Computed values

## HfO<sub>4</sub>Zr, film, in (001) orientation,, thickness ≈ 8 Å, indexed as {101} in the underlying tetragonal cell, S substituted for the outermost O
RPBE results
calculated band gap: 2.09 eV

## Ag2In5 (C2/m)
r2SCAN results
volume per atom: 22.9 Å³ per atom

## SnSiC2 (P3m1), (11-20) surface, 5.0 Å film
PBEsol results
E<sub>vac</sub> − E<sub>VBM</sub>: 4.72 eV

## Bi<sub>2</sub>STe<sub>2</sub> (R-3m, #166), 2D slab, thickness of 3 layers
LDA results
cleavage energy: 0.27 J/m^2

## Nb2AsP (Imm2)
r2SCAN+D3(BJ)-ATM results
density of states within about 0.2 eV of the Fermi energy: 0.157 states/eV per atom
mean Fermi velocity ⟨v<sub>F</sub>⟩: 3.309 10⁵ m/s

## β-ClNZr
LDA results
calculated band gap: 1.70 eV
experiment: band gap = 3.0 eV

## MoRu<sub>6</sub>W (P-6m2, #187)
WC results
density of states within about 0.4 eV of the Fermi energy: 1.000 states/eV per atom

## HfTiN2 (Pmmn)
PBE results
remark: without LO-TO splitting
highest optical phonon frequency at Γ: 557 cm⁻¹

## Ac<sub>2</sub>BrClO<sub>2</sub> (P4mm, #99), S<sub>Cl</sub>, 1 out of 4
PBEsol results
calculated max. energy gap near E<sub>F</sub>: 3.280 eV
calculated electronic gap between occupied and empty levels: 0.127 eV

## In2CS (R3m), (11-20) surface, 3.8 Å film
PET-MAD-S 1.6 (machine-learned potential) results
E<sub>surf</sub>: 0.72 J/m^2

## In2AlGaO6 (Cm)
LDA results
energy of mixing ΔE<sub>mix</sub> (reference states: InGaO<sub>3</sub> and InAlO<sub>3</sub>, both in space group Cm): -8.215 meV atom⁻¹

## Au<sub>3</sub>CsS<sub>2</sub> (P-3m1, #164)
PBE results
remark: doubtful
mean nearest-neighbour (NN) distance of gold for a coordination number of 2: 2.353 Å

## InKS<sub>2</sub> (R-3m, #166), (11-20) surface plane, 5.8 Å thick film
HSE06@PBE results
conduction band minimum below the vacuum level: 2.61 eV

## monoclinic HfO<sub>2</sub> (P2<sub>1</sub>/c, #14), (010) surface plane, 5.2 Å thick film
PBEsol results
conduction band minimum below the vacuum level: 1.95 eV
experiment: HfO2 (phase not stated): electron affinity = 2.7 eV

## GeN<sub>8</sub>Si<sub>3</sub>Zr<sub>2</sub> (C2/m, #12)
PBE results
remark: doubtful
direction-averaged hole mass m<sub>h</sub> (harmonic mean): 0.725 m₀

## Mo3Sb7 (Im-3m), Sn substituting for Sb (7-fold site), 3.57% Sn
r2SCAN results
a: 9.622 Å
average bond length at the dopant site (7 nearest neighbors): 2.972 Å
relative change in volume per atom: 0.042 %

## Ge<sub>2</sub>Ni<sub>2</sub>PdPtSi<sub>2</sub> (Pm, #6)
PBEsol results
crystal density: 9.200 g/cm3
mean NN distance: 2.388 Å
a: 5.525 Å
unit cell dimension b: 3.454 Å
c: 5.866 Å
angle β between the conventional lattice vectors a and c: 90.05 degrees

## BiNbO<sub>8</sub>Si<sub>2</sub> (I-4m2, #119)
PBE results
a: 6.884 Å
c: 6.023 Å
crystal density: 5.654 g/cm3
mean NN distance: 1.756 Å
shortest interatomic distance d<sub>min</sub>: 1.650 Å

## rutile-type F<sub>2</sub>Pd, (001) surface plane, 3.5 Å thick film
PBEsol results
E<sub>surf</sub>: 0.57 J/m^2

## Al<sub>3</sub>GaO<sub>6</sub> (R3, #146)
PBE results
heat of formation: -2.71 eV/atom

## GePt<sub>2</sub>Si (P4mm, #99), (110) surface plane, 7.3 Å thick film
PBEsol results
E<sub>surf</sub>: 0.87 J/m^2

## AsBi<sub>3</sub>Sb<sub>2</sub>Se<sub>3</sub>Te<sub>6</sub>, 2D slab
rVV10 results
remark: doubtful
conduction band minimum below the vacuum level: 4.94 eV

## AgAu<sub>4</sub> (C2/m, #12), (001) surface plane, 18.4 Å thick film
PBE+D3 results
remark: doubtful: it includes the strain energy of another functional's geometry
E<sub>surf</sub>: 1.58 J/m^2

## Mo<sub>5</sub>Ti<sub>2</sub> (C2/m, #12), (001) surface plane, 13.9 Å thick film
r2SCAN results
electron work function: 3.79 eV

## Ni2GeSi, (100) film, about 9 Å thick, with Pt for the outermost Ge
PBEsol results
density of states within about 0.2 eV of the Fermi energy: 0.483 states/eV per atom

## hexagonal Na<sub>3</sub>Sb
PBE results
a: 5.364 Å
c: 9.540 Å
experiment: a = 5.36, c = 9.5 Å (α, hexagonal)

## β-N<sub>4</sub>Si<sub>3</sub>
PBE results
calculated max. energy gap near E<sub>F</sub>: 4.330 eV
calculated electronic gap between occupied and empty levels: 4.330 eV
experiment: N4Si3 (amorphous): band gap = 5.0 eV (approximate value)

## CdTe<sub>3</sub>Zn<sub>2</sub> (P3m1, #156), (11-20) surface plane, 4.5 Å thick film
HSE06@PBE results
conduction band minimum below the vacuum level: 3.03 eV

## B1 CGe, (001) surface plane, 10.8 Å thick film
r2SCAN+D3(BJ) results
density of states within about 0.2 eV of the Fermi energy: 0.305 states/eV per atom

## HfN<sub>4</sub>Sc<sub>3</sub> (Pm-3m, #221)
PBEsol results
remark: doubtful
density of states within about 0.4 eV of the Fermi energy: 0.143 states/eV per atom

## SSeW (R3m, #160), 2D slab, 1 ML
PBE+D3(BJ) results
remark: doubtful
E<sub>vac</sub> − E<sub>VBM</sub>: 5.02 eV

## AuCuSb<sub>2</sub> (P-3m1, #164), (10-10) surface plane, 3.7 Å thick film
PBEsol+D3 results
calculated band gap: 0.00 eV